BaUO2(PO4)F (P21/c): theory against experiment

Volume
- expt.: 14.86 Å³/atom (193 K, diffraction)
- calculated, r²SCAN: 15.14 Å³/atom